Computed values

| Compound | Symmetry | System | Theory | Result | lab value |
|---|---|---|---|---|---|
| Sn2Te2SSe | Cm, No. 8 | - | PBE+D3(BJ) | mean distance from S to its 3 nearest neighbours 2.665 Å; mean distance from Te to its 3 nearest neighbours 2.948 Å | - |
| zinc-blende ZnS | F-43m, No. 216 | - | DFT (LDA) | volume 19 Å³ per atom | volume 19.78 Å³/atom (diffraction) |
| Sc2AlN3 | Immm, No. 71 | (010) facet, thickness t = 4.5 Å | DFT-PBE | ionization potential 3.7 eV | - |
| TiCrSb2 | P-3m1, No. 164 | (10-10) facet, thickness t = 10.5 Å | PET-OMat-S (machine-learned potential) | surface energy 0.9 J/m² | - |